Relaxed structures from a DFT study of Al on Cd's site in CdTe (F-43m)

They can include metastable forms and reference structures, such as a clean host or a free molecule. Learned potentials proposed many of the starting structures, and made any amorphous part.

A periodic cell (AlCd26Te27, charge +1), relaxed in r2SCAN+rVV10:
54
Lattice="9.7754 0 -9.7754 0 9.7754 -9.7754 9.7754 9.7754 0" pbc="T T T"
Te 11.301 11.303 -18.02
Te 18.013 18.008 -18.013
Te 14.665 14.657 -17.926
Te 11.402 8.15 -14.654
Te 8.152 11.394 -14.654
Te 14.666 11.398 -14.663
Te 11.405 14.653 -14.667
Te 17.925 14.655 -14.662
Te 14.663 17.921 -14.663
Cd 6.516 6.522 -13.034
Cd 9.777 9.783 -13.012
Cd 13.036 13.038 -13.03
Te 11.395 4.893 -11.398
Te 8.139 8.139 -11.41
Te 14.654 8.146 -11.401
Te 4.895 11.399 -11.392
Te 11.406 11.405 -11.406
Te 8.153 14.65 -11.401
Te 14.658 14.661 -11.4
Te 18.017 11.3 -11.31
Te 11.317 18.01 -11.313
Cd 6.517 3.263 -9.752
Cd 9.773 6.549 -9.774
Cd 6.535 9.781 -9.772
Cd 13.014 9.782 -9.774
Cd 9.775 13.026 -9.771
Al 9.774 19.541 -9.777
Cd 3.259 6.529 -9.739
Te 8.148 4.89 -8.156
Te 14.655 11.394 -8.156
Te 4.896 8.15 -8.143
Te 11.407 8.138 -8.143
Te 8.145 11.4 -8.143
Te 11.398 14.652 -8.148
Cd 6.517 0.038 -6.517
Cd 3.264 3.267 -6.514
Cd 9.741 3.267 -6.517
Cd 0.028 6.527 -6.51
Cd 6.516 6.518 -6.51
Cd 13.038 6.525 -6.517
Cd 3.254 9.765 -6.518
Cd 9.772 9.777 -6.53
Cd 6.522 13.04 -6.519
Te 4.887 4.882 -4.888
Te 8.153 8.14 -4.89
Te 11.397 11.393 -4.898
Cd 3.266 0.043 -3.258
Cd 0.031 3.261 -3.256
Cd 6.514 3.267 -3.259
Cd 3.264 6.517 -3.261
Cd 9.763 6.521 -3.253
Cd 6.521 9.754 -3.256
Cd 3.252 3.268 -0.023
Cd 6.522 6.526 -0.028

A periodic cell (AlCd26Te27, charge -1), relaxed in r2SCAN+rVV10 with forces of up to 0.10 eV/Å left:
54
Lattice="9.7754 0 -9.7754 0 9.7754 -9.7754 9.7754 9.7754 0" pbc="T T T"
Cd 13.031 13.034 -19.467
Cd 16.401 16.408 -19.457
Te 18.099 18.128 -18.093
Te 11.309 11.348 -17.906
Te 14.702 14.705 -17.925
Cd 19.407 16.386 -16.391
Cd 16.371 19.43 -16.386
Cd 13.017 9.773 -16.283
Cd 16.305 13.063 -16.279
Cd 13.049 16.308 -16.279
Te 11.368 8.108 -14.688
Te 8.11 11.368 -14.681
Te 14.681 11.395 -14.658
Te 11.389 14.679 -14.653
Te 14.68 17.927 -14.662
Te 17.948 14.665 -14.646
Cd 9.768 9.775 -13.06
Cd 12.992 6.528 -13.02
Cd 16.298 9.794 -12.967
Cd 6.52 12.992 -13.021
Cd 13.02 13.032 -13.047
Cd 19.492 12.953 -12.981
Cd 9.776 16.294 -12.972
Cd 16.274 16.274 -13.038
Cd 12.974 19.487 -13.001
Te 11.386 4.875 -11.393
Te 8.134 8.131 -11.416
Te 14.651 8.111 -11.388
Te 4.874 11.38 -11.406
Te 11.39 11.389 -11.409
Te 8.107 14.641 -11.388
Te 14.643 14.645 -11.393
Te 11.351 17.903 -11.307
Te 17.92 11.318 -11.241
Cd 9.748 6.5 -9.779
Cd 6.49 9.754 -9.783
Cd 13.028 9.776 -9.771
Cd 9.767 13.036 -9.769
Cd 16.24 13.008 -9.745
Cd 12.998 16.252 -9.747
Te 11.384 8.116 -8.153
Te 8.11 4.874 -8.127
Te 4.876 8.109 -8.126
Te 8.116 11.381 -8.15
Te 14.638 11.365 -8.104
Te 11.365 14.637 -8.098
Cd 9.751 3.263 -6.487
Cd 6.494 6.5 -6.466
Cd 9.737 9.74 -6.525
Cd 13.009 13.01 -6.498
Te 4.856 4.849 -4.852
Te 11.376 11.355 -4.901
Te 8.128 8.125 -4.846
Al 1.169 1.153 -1.129

A periodic cell (AlCd26Te27, net moment 1 μB), relaxed in r2SCAN+rVV10:
54
Lattice="9.7754 0 -9.7754 0 9.7754 -9.7754 9.7754 9.7754 0" pbc="T T T"
Te 11.314 11.334 -18.008
Te 17.988 17.996 -17.967
Te 14.674 14.661 -17.923
Cd 9.795 6.53 -16.275
Cd 13.028 9.778 -16.293
Cd 16.299 13.039 -16.287
Cd 13.046 16.295 -16.286
Te 8.143 11.404 -14.652
Te 14.677 11.39 -14.653
Te 11.409 14.65 -14.667
Te 17.928 14.654 -14.654
Te 14.667 17.916 -14.66
Te 11.404 8.16 -14.648
Cd 9.771 9.793 -13.015
Cd 13.043 13.037 -13.03
Cd 9.796 16.301 -13.016
Cd 16.289 16.29 -13.035
Te 11.399 4.908 -11.398
Te 8.132 8.147 -11.412
Te 14.661 8.155 -11.391
Te 4.894 11.413 -11.395
Te 11.406 11.408 -11.401
Te 8.161 14.665 -11.396
Te 14.662 14.66 -11.397
Te 18.022 11.335 -11.308
Te 11.369 18 -11.337
Cd 6.516 3.266 -9.753
Cd 13.032 3.283 -9.792
Cd 9.771 6.557 -9.775
Cd 6.523 9.788 -9.774
Cd 13.018 9.787 -9.765
Cd 9.776 13.034 -9.766
Al 9.78 19.519 -9.774
Cd 3.265 6.528 -9.743
Te 8.146 4.904 -8.153
Te 11.411 8.139 -8.135
Te 4.897 8.156 -8.137
Te 8.147 11.399 -8.141
Te 14.657 11.401 -8.148
Te 11.397 14.663 -8.143
Cd 6.507 0.026 -6.508
Cd 3.257 3.269 -6.52
Cd 9.739 3.273 -6.513
Cd 6.52 6.529 -6.498
Cd 9.777 9.779 -6.52
Te 4.887 4.883 -4.886
Te 8.165 8.142 -4.876
Te 11.408 11.397 -4.896
Cd 3.28 0.032 -3.266
Cd 0.038 3.264 -3.258
Cd 3.273 6.529 -3.258
Cd 6.523 3.278 -3.248
Cd 6.545 9.764 -3.233
Cd 6.534 6.538 -0.009

A periodic cell (AlCd63Te64, charge +1), relaxed in r2SCAN+rVV10:
128
Lattice="-13.0339 0 13.0339 0 13.0339 13.0339 -13.0339 13.0339 0" pbc="T T T"
Al 0 0 0
Cd -3.254 3.255 0.029
Cd -9.78 9.785 0.036
Cd -3.254 0.037 3.253
Cd -6.526 3.266 3.263
Cd -0.037 3.258 3.253
Cd -9.771 6.51 3.264
Cd -3.267 6.525 3.265
Cd -13.001 9.784 3.255
Cd -6.51 9.77 3.269
Cd -9.784 13.009 3.252
Te -4.888 4.884 4.888
Te -8.147 8.142 4.888
Te -11.407 11.411 4.9
Te -14.659 14.661 4.9
Cd -9.769 3.266 6.508
Cd -3.265 3.266 6.526
Cd -6.517 6.515 6.518
Cd -16.292 9.779 6.519
Cd -9.768 9.77 6.523
Cd -3.263 9.767 6.514
Cd -13.033 13.036 6.543
Cd -9.777 16.294 6.518
Te -8.146 4.885 8.146
Te -11.411 8.146 8.144
Te -4.887 8.142 8.148
Te -8.146 11.412 8.146
Te -17.924 14.658 8.146
Te -14.657 17.922 8.147
Te -14.668 11.403 8.152
Te -11.4 14.668 8.152
Cd -9.777 0.04 9.78
Cd -13.001 3.255 9.78
Cd -6.508 3.266 9.771
Cd -16.293 6.521 9.775
Cd -9.769 6.525 9.767
Cd -3.262 6.51 9.771
Cd -19.551 9.779 9.778
Cd -13.032 9.779 9.777
Cd -6.524 9.769 9.768
Cd -0.027 9.783 9.784
Cd -16.29 13.039 9.779
Cd -9.779 13.03 9.779
Cd -3.252 13.003 9.78
Cd -13.037 16.291 9.78
Cd -6.517 16.292 9.777
Cd -9.776 19.552 9.779
Te -11.41 4.903 11.408
Te -8.144 8.144 11.41
Te -14.67 8.153 11.4
Te -17.916 11.402 11.402
Te -11.407 11.403 11.407
Te -4.9 11.409 11.408
Te -21.168 14.663 11.412
Te -14.662 14.662 11.408
Te -8.152 14.668 11.4
Te -17.921 17.923 11.412
Te -11.402 17.918 11.402
Te -14.658 21.17 11.409
Cd -9.783 3.258 13.002
Cd -13.035 6.548 13.034
Cd -16.293 9.778 13.039
Cd -9.777 9.777 13.03
Cd -3.252 9.784 13.001
Cd -19.525 13.036 13.037
Cd -13.035 13.033 13.035
Cd -6.543 13.035 13.033
Cd -16.288 16.291 13.033
Cd -9.78 16.29 13.037
Cd -13.034 19.529 13.035
Cd -19.549 19.552 13.038
Te -24.538 14.57 14.567
Te -14.567 24.536 14.568
Te -14.661 4.902 14.657
Te -17.926 8.145 14.658
Te -11.401 8.153 14.669
Te -21.169 11.411 14.664
Te -14.663 11.403 14.663
Te -8.152 11.401 14.666
Te -17.916 14.669 14.669
Te -11.406 14.66 14.663
Te -4.9 14.661 14.658
Te -21.196 17.907 14.657
Te -14.665 17.918 14.668
Te -8.147 17.923 14.657
Te -17.904 21.198 14.656
Te -11.409 21.171 14.661
Cd -9.777 6.52 16.292
Cd -13.038 9.778 16.293
Cd -6.518 9.778 16.291
Cd -16.291 13.03 16.291
Cd -9.778 13.037 16.291
Cd -19.55 16.295 16.293
Cd -13.031 16.29 16.29
Cd -16.29 19.553 16.291
Te -14.658 8.143 17.924
Te -17.921 11.409 17.927
Te -11.401 11.4 17.917
Te -21.196 14.659 17.906
Te -14.667 14.667 17.917
Te -8.145 14.658 17.922
Te -24.446 17.906 17.905
Te -17.918 17.923 17.924
Te -11.411 17.923 17.922
Te -21.178 21.18 17.923
Te -14.657 21.198 17.906
Te -17.905 24.446 17.904
Cd -13.035 13.034 19.526
Cd -13.038 19.552 19.55
Cd -9.775 9.778 19.55
Cd -19.551 13.039 19.551
Cd -16.29 16.292 19.551
Cd -26.063 19.551 19.553
Cd -19.551 19.551 19.551
Cd -19.55 26.065 19.55
Te -14.657 11.408 21.171
Te -17.905 14.657 21.197
Te -11.409 14.661 21.168
Te -21.18 17.923 21.181
Te -14.657 17.906 21.197
Te -24.443 21.197 21.196
Te -17.925 21.183 21.179
Te -21.196 24.447 21.196
Te -17.906 17.907 24.444
Te -21.198 21.199 24.447
Te -14.567 14.567 24.533
Te -24.531 24.538 24.535
Cd -19.553 19.552 26.064

A periodic cell (AlCd26Te27, charge +1), relaxed in HSE06:
54
Lattice="9.7754 0 -9.7754 0 9.7754 -9.7754 9.7754 9.7754 0" pbc="T T T"
Te 11.301 11.303 -18.02
Te 18.013 18.008 -18.013
Te 14.665 14.657 -17.926
Te 11.402 8.15 -14.654
Te 8.152 11.394 -14.654
Te 14.666 11.398 -14.663
Te 11.405 14.653 -14.667
Te 17.925 14.655 -14.662
Te 14.663 17.921 -14.663
Cd 6.516 6.522 -13.034
Cd 9.777 9.783 -13.012
Cd 13.036 13.038 -13.03
Te 11.395 4.893 -11.398
Te 8.139 8.139 -11.41
Te 14.654 8.146 -11.401
Te 4.895 11.399 -11.392
Te 11.406 11.405 -11.406
Te 8.153 14.65 -11.401
Te 14.658 14.661 -11.4
Te 18.017 11.3 -11.31
Te 11.317 18.01 -11.313
Cd 6.517 3.263 -9.752
Cd 9.773 6.549 -9.774
Cd 6.535 9.781 -9.772
Cd 13.014 9.782 -9.774
Cd 9.775 13.026 -9.771
Al 9.774 19.541 -9.777
Cd 3.259 6.529 -9.739
Te 8.148 4.89 -8.156
Te 14.655 11.394 -8.156
Te 4.896 8.15 -8.143
Te 11.407 8.138 -8.143
Te 8.145 11.4 -8.143
Te 11.398 14.652 -8.148
Cd 6.517 0.038 -6.517
Cd 3.264 3.267 -6.514
Cd 9.741 3.267 -6.517
Cd 0.028 6.527 -6.51
Cd 6.516 6.518 -6.51
Cd 13.038 6.525 -6.517
Cd 3.254 9.765 -6.518
Cd 9.772 9.777 -6.53
Cd 6.522 13.04 -6.519
Te 4.887 4.882 -4.888
Te 8.153 8.14 -4.89
Te 11.397 11.393 -4.898
Cd 3.266 0.043 -3.258
Cd 0.031 3.261 -3.256
Cd 6.514 3.267 -3.259
Cd 3.264 6.517 -3.261
Cd 9.763 6.521 -3.253
Cd 6.521 9.754 -3.256
Cd 3.252 3.268 -0.023
Cd 6.522 6.526 -0.028

A periodic cell (AlCd26Te27, net moment 1 μB), relaxed in HSE06:
54
Lattice="9.7754 0 -9.7754 0 9.7754 -9.7754 9.7754 9.7754 0" pbc="T T T"
Cd 16.313 16.316 -19.541
Te 11.3 11.325 -18.024
Te 17.983 18.005 -17.96
Te 14.668 14.658 -17.921
Cd 9.778 6.533 -16.283
Cd 13.018 9.788 -16.303
Cd 16.299 13.043 -16.284
Cd 13.048 16.297 -16.282
Te 11.404 8.156 -14.657
Te 8.141 11.408 -14.66
Te 14.673 11.388 -14.655
Te 11.408 14.65 -14.667
Te 17.928 14.656 -14.652
Te 14.668 17.911 -14.659
Cd 13.046 6.534 -13.032
Cd 9.77 9.792 -13.023
Cd 16.327 9.78 -13.002
Cd 13.044 13.041 -13.029
Cd 9.805 16.308 -13.013
Cd 16.288 16.292 -13.037
Te 11.403 4.901 -11.401
Te 8.136 8.147 -11.409
Te 14.671 8.152 -11.393
Te 4.888 11.414 -11.4
Te 11.405 11.405 -11.4
Te 8.159 14.674 -11.396
Te 14.667 14.659 -11.398
Te 18.033 11.334 -11.294
Te 11.374 18.006 -11.341
Cd 6.519 3.265 -9.761
Cd 13.03 3.274 -9.784
Cd 3.261 6.53 -9.763
Cd 9.772 6.548 -9.774
Cd 6.519 9.789 -9.775
Cd 13.028 9.788 -9.764
Cd 9.778 13.041 -9.765
Al 9.776 19.501 -9.777
Te 8.145 4.899 -8.147
Te 11.409 8.14 -8.138
Te 4.889 8.153 -8.138
Te 8.148 11.398 -8.141
Te 14.665 11.405 -8.143
Te 11.4 14.672 -8.142
Cd 6.507 0.009 -6.505
Cd 3.256 3.271 -6.52
Cd 9.754 3.267 -6.518
Cd 6.52 6.532 -6.5
Cd 9.782 9.783 -6.513
Te 4.887 4.887 -4.885
Te 8.162 8.143 -4.87
Te 11.411 11.402 -4.886
Cd 3.28 0.013 -3.266
Cd 0.024 3.263 -3.254
Cd 6.525 3.28 -3.247

A periodic cell (AlCd26Te27, charge -1), relaxed in HSE06:
54
Lattice="9.7754 0 -9.7754 0 9.7754 -9.7754 9.7754 9.7754 0" pbc="T T T"
Cd 13.02 13.03 -19.47
Cd 16.38 16.396 -19.449
Te 18.083 18.09 -18.083
Te 11.313 11.346 -17.916
Te 14.687 14.682 -17.92
Cd 19.416 16.378 -16.37
Cd 16.367 19.439 -16.376
Cd 13.012 9.782 -16.292
Cd 16.295 13.058 -16.277
Cd 13.045 16.297 -16.285
Te 11.382 8.115 -14.683
Te 8.113 11.379 -14.669
Te 14.669 11.391 -14.663
Te 11.393 14.662 -14.661
Te 17.94 14.651 -14.651
Te 14.678 17.913 -14.672
Cd 9.77 9.771 -13.056
Cd 12.998 6.528 -13.014
Cd 16.297 9.797 -12.975
Cd 6.516 13.007 -13.01
Cd 13.025 13.03 -13.044
Cd 19.498 12.968 -12.978
Cd 9.773 16.288 -12.985
Cd 16.28 16.271 -13.039
Cd 12.997 19.495 -13.012
Te 11.388 4.869 -11.386
Te 8.132 8.13 -11.407
Te 14.658 8.117 -11.387
Te 4.866 11.383 -11.393
Te 11.39 11.387 -11.41
Te 14.648 14.64 -11.392
Te 8.113 14.656 -11.376
Te 17.917 11.33 -11.257
Te 11.371 17.89 -11.328
Cd 9.755 6.503 -9.777
Cd 6.493 9.764 -9.779
Cd 13.028 9.77 -9.776
Cd 9.764 13.035 -9.77
Cd 16.244 13.014 -9.739
Cd 13.006 16.254 -9.742
Te 8.112 4.883 -8.128
Te 4.874 8.121 -8.131
Te 11.387 8.12 -8.146
Te 8.119 11.386 -8.142
Te 14.633 11.366 -8.107
Te 11.357 14.646 -8.106
Cd 9.753 3.259 -6.496
Cd 6.492 6.509 -6.472
Cd 9.747 9.753 -6.521
Cd 13.001 13.015 -6.501
Te 4.857 4.857 -4.858
Te 8.129 8.131 -4.854
Te 11.376 11.362 -4.893
Al 1.161 1.139 -1.135

A periodic cell (AlCd26Te27, charge +1), relaxed in DD-RSH-CAM:
54
Lattice="9.7754 0 -9.7754 0 9.7754 -9.7754 9.7754 9.7754 0" pbc="T T T"
Te 11.301 11.303 -18.02
Te 18.013 18.008 -18.013
Te 14.665 14.657 -17.926
Te 11.402 8.15 -14.654
Te 8.152 11.394 -14.654
Te 14.666 11.398 -14.663
Te 11.405 14.653 -14.667
Te 17.925 14.655 -14.662
Te 14.663 17.921 -14.663
Cd 6.516 6.522 -13.034
Cd 9.777 9.783 -13.012
Cd 13.036 13.038 -13.03
Te 11.395 4.893 -11.398
Te 8.139 8.139 -11.41
Te 14.654 8.146 -11.401
Te 4.895 11.399 -11.392
Te 11.406 11.405 -11.406
Te 8.153 14.65 -11.401
Te 14.658 14.661 -11.4
Te 18.017 11.3 -11.31
Te 11.317 18.01 -11.313
Cd 6.517 3.263 -9.752
Cd 9.773 6.549 -9.774
Cd 6.535 9.781 -9.772
Cd 13.014 9.782 -9.774
Cd 9.775 13.026 -9.771
Al 9.774 19.541 -9.777
Cd 3.259 6.529 -9.739
Te 8.148 4.89 -8.156
Te 14.655 11.394 -8.156
Te 4.896 8.15 -8.143
Te 11.407 8.138 -8.143
Te 8.145 11.4 -8.143
Te 11.398 14.652 -8.148
Cd 6.517 0.038 -6.517
Cd 3.264 3.267 -6.514
Cd 9.741 3.267 -6.517
Cd 0.028 6.527 -6.51
Cd 6.516 6.518 -6.51
Cd 13.038 6.525 -6.517
Cd 3.254 9.765 -6.518
Cd 9.772 9.777 -6.53
Cd 6.522 13.04 -6.519
Te 4.887 4.882 -4.888
Te 8.153 8.14 -4.89
Te 11.397 11.393 -4.898
Cd 3.266 0.043 -3.258
Cd 0.031 3.261 -3.256
Cd 6.514 3.267 -3.259
Cd 3.264 6.517 -3.261
Cd 9.763 6.521 -3.253
Cd 6.521 9.754 -3.256
Cd 3.252 3.268 -0.023
Cd 6.522 6.526 -0.028

A periodic cell (AlCd26Te27, net moment 1 μB), relaxed in DD-RSH-CAM:
54
Lattice="9.7754 0 -9.7754 0 9.7754 -9.7754 9.7754 9.7754 0" pbc="T T T"
Cd 16.316 16.32 -19.534
Te 11.292 11.322 -18.031
Te 17.982 18.011 -17.958
Te 14.668 14.658 -17.922
Cd 9.771 6.536 -16.285
Cd 13.014 9.794 -16.307
Cd 16.298 13.044 -16.283
Cd 13.049 16.295 -16.282
Te 11.404 8.157 -14.66
Te 8.141 11.408 -14.662
Te 14.673 11.386 -14.655
Te 11.408 14.65 -14.668
Te 17.928 14.655 -14.652
Te 14.668 17.91 -14.659
Cd 13.046 6.534 -13.032
Cd 3.28 9.782 -13.041
Cd 9.77 9.792 -13.025
Cd 16.331 9.786 -12.997
Cd 13.045 13.042 -13.03
Cd 9.812 16.311 -13.01
Cd 16.287 16.29 -13.037
Te 11.403 4.9 -11.401
Te 8.136 8.147 -11.409
Te 14.674 8.153 -11.393
Te 4.886 11.414 -11.4
Te 11.405 11.406 -11.401
Te 8.159 14.677 -11.396
Te 14.667 14.66 -11.398
Te 18.039 11.334 -11.287
Te 11.377 18.011 -11.342
Cd 6.522 3.262 -9.767
Cd 13.026 3.271 -9.778
Cd 3.259 6.533 -9.769
Cd 9.772 6.546 -9.774
Cd 6.517 9.789 -9.776
Cd 13.03 9.787 -9.764
Cd 9.778 13.042 -9.765
Al 9.775 19.494 -9.778
Te 8.145 4.897 -8.148
Te 11.41 8.139 -8.137
Te 4.887 8.154 -8.137
Te 8.148 11.399 -8.141
Te 14.668 11.405 -8.143
Te 11.4 14.676 -8.142
Cd 6.507 0.002 -6.505
Cd 3.256 3.27 -6.521
Cd 9.758 3.264 -6.521
Cd 6.521 6.532 -6.5
Cd 9.781 9.782 -6.511
Te 4.887 4.886 -4.885
Te 8.162 8.143 -4.867
Te 11.411 11.402 -4.883
Cd 0.018 3.26 -3.251
Cd 6.526 3.278 -3.246

A periodic cell (AlCd26Te27, charge -1), relaxed in DD-RSH-CAM:
54
Lattice="9.7754 0 -9.7754 0 9.7754 -9.7754 9.7754 9.7754 0" pbc="T T T"
Cd 13.017 13.026 -19.466
Cd 16.387 16.403 -19.445
Te 18.106 18.113 -18.105
Te 11.298 11.331 -17.926
Te 14.689 14.684 -17.923
Cd 19.411 16.384 -16.377
Cd 16.373 19.435 -16.383
Cd 13.008 9.783 -16.296
Cd 16.295 13.059 -16.276
Cd 13.045 16.297 -16.284
Te 11.382 8.114 -14.687
Te 8.112 11.378 -14.672
Te 14.671 11.389 -14.663
Te 11.391 14.663 -14.662
Te 17.944 14.652 -14.652
Te 14.679 17.917 -14.673
Cd 9.77 9.77 -13.058
Cd 12.997 6.527 -13.014
Cd 16.301 9.798 -12.971
Cd 6.516 13.006 -13.01
Cd 13.025 13.029 -13.046
Cd 19.493 12.964 -12.975
Cd 9.774 16.292 -12.981
Cd 16.279 16.27 -13.039
Cd 12.993 19.49 -13.009
Te 11.387 4.867 -11.386
Te 8.132 8.131 -11.408
Te 14.661 8.116 -11.387
Te 4.863 11.383 -11.392
Te 11.39 11.388 -11.41
Te 14.647 14.64 -11.391
Te 8.112 14.659 -11.375
Te 11.354 17.9 -11.31
Te 17.927 11.314 -11.24
Cd 9.754 6.502 -9.777
Cd 6.492 9.763 -9.779
Cd 13.029 9.769 -9.776
Cd 9.764 13.036 -9.77
Cd 16.248 13.009 -9.74
Cd 13.003 16.258 -9.743
Te 8.112 4.883 -8.128
Te 4.873 8.122 -8.13
Te 11.387 8.12 -8.146
Te 8.118 11.387 -8.142
Te 14.636 11.365 -8.105
Te 11.356 14.649 -8.104
Cd 9.754 3.255 -6.5
Cd 6.492 6.509 -6.472
Cd 9.746 9.752 -6.521
Cd 13.001 13.015 -6.5
Te 4.858 4.858 -4.857
Te 8.129 8.132 -4.851
Te 11.374 11.361 -4.893
Al 1.159 1.137 -1.132
